DFT results

- Rb2GeS3 [C2/m], +1.5% biaxial strain in the (001) plane: AM05 atomic volume 32 Å3/atom; vs experimental value: unstrained Rb2GeS3 (C2/m): volume 30.40 Å³/atom (296 K, diffraction)
- SiGe2N4 [Pm]: HSE06@PBE theoretical Eg (direct) 4.224 eV
- ordered Ta0.5Nb0.5WSe4 [P-6m2]: r2SCAN+D3(BJ) unit cell dimension a 3.375 Å, c-axis lattice parameter 25.90 Å, ρ_calc 8.272 g/cm3, average distance from each atom to its closest neighbor 2.561 Å, minimum first-shell distance around Se 2.545 Å, longest Se–neighbour distance in the first coordination sphere 2.579 Å
- ordered Sn0.5Si0.5C [P3m1]: MACE-MPA-0 (machine-learned potential) bulk modulus B0 161 GPa
- K2Co2ZrO6 [C2/m]: DFT-r2SCAN magnetic moment per atom 0.0 μ_B/atom
- MgZr2N3Cl [P4/mmm]: PET-OMAD-S (machine-learned potential) bulk modulus B0 161 GPa
- ordered CdS0.5Se0.25Te0.25 [Pmm2], under 3 GPa: rev-vdW-DF2 longest Se–neighbour distance in the first coordination sphere 2.762 Å, relative volume variation -7.367 %
- ordered Ge0.5Si2.5N4 [I-4], (100) biaxial strain, ε = +4.5%: DFT-r2SCAN atomic volume 10 Å3/atom
- RuNbO4 [I-4m2]: DFT-PBEsol ρ_calc 6.081 g/cm3, average distance from each atom to its closest neighbor 1.991 Å, unit cell dimension a 3.966 Å, c-axis lattice parameter 8.958 Å, mean Ru-site bond distance (CN = 6) 2.029 Å
- ZnSiN2 (zinc silicon nitride) [P3m1], under 10 GPa: HSE06+D3(BJ) theoretical Eg (direct) 2.186 eV
- cubic spinel zinc indate, uniaxial [110] strain of +1%: PET-OMAD-S (machine-learned potential) strain energy per atom 0.572 meV per atom, uniaxial stress (tension positive) 1.471 GPa
- Ti3PtS8 [R-3m]: GLLB-SC directionally averaged hole effective mass (harmonic mean) 0.393 m0
- Mn2AuAl [Pmmm]: DFT-PBEsol longest Au–neighbour distance in the first coordination sphere 2.802 Å
- ordered In0.2Ga0.8As0.2Sb0.8 [R3m]: DFT-PBE formation energy -0.2 eV/atom
- L10 CoNi [P4/mmm], under 10 GPa: DFT-r2SCAN mean density of states in a window of roughly ±0.2 eV centred on EF 0.678 states/eV per atom, average electron speed at the Fermi level 4.613 10⁵ m/s, near-EF spin polarization -64.19 %, maximum local spin moment 1.907 Bohr magnetons; vs experimental value: CoNi (Fm-3m) at ambient pressure: ordered moment 1.8 μB (for Co, neutron diffraction)
- KMgSb [P4/nmm], -3% biaxial strain in (001), no Poisson relaxation: DFT-PBE lowest zone-centre optic mode frequency (negative when imaginary) 75.54 cm⁻¹
- YInO3 (yttrium indium oxide) [R3c]: DFT-PBEsol atomic volume 14 Å3/atom; vs experimental value: YInO3 (P63cm): volume 13.86 Å³/atom (diffraction)
- Sr2AsNbO6 [P4/mmm], lattice fixed to that of Sr2SbNbO6: DFT-PBE average distance from each atom to its closest neighbor 2.199 Å, mean As-site bond distance (CN = 6) 2.135 Å
- ordered SnHf0.5Zr0.5O3 [P4mm]: DFT-PBEsol atomic volume 14 Å3/atom
- MgCdTe2 [I-42d]: DFT-PBEsol bulk modulus B0 39 GPa
- calcite-type gallium borate [R-3c]: DFT-r2SCAN lowest zone-centre optic mode frequency (negative when imaginary) 222.7 cm⁻¹
- MgHgTe2 [P4/mmm]: PBEsol+D3(BJ) (remark: doubtful) average electron speed at the Fermi level 7.283 10⁵ m/s
- CaMg2Bi2 [P-3m1], uniaxial [0001] strain of +3%: DFT (LDA) atomic volume 29 Å3/atom; vs experimental value: unstrained CaMg2Bi2 (P-3m1): volume 29.76 Å³/atom (diffraction)
- beta-quartz germania [P6_222], under 3 GPa: rigid-ion Morse (force field) atomic volume 17 Å3/atom; vs experimental value: GeO2 (P42/mnm) at ambient pressure: volume 9.26 Å³/atom (diffraction)